First-principles data

According to DFT (PBE), InScYN₃ [Imm2] has a formation energy of -1.1 eV per atom. In experiments on MnAs (hexagonal NiAs-type, P63/mmc), the saturation moment per atom is 1.7 μB (single crystal, 0 K, magnetization). According to r2SCAN meta-GGA, MnAs [Fm-3m] has a magnetic moment of 2.0 μB per atom.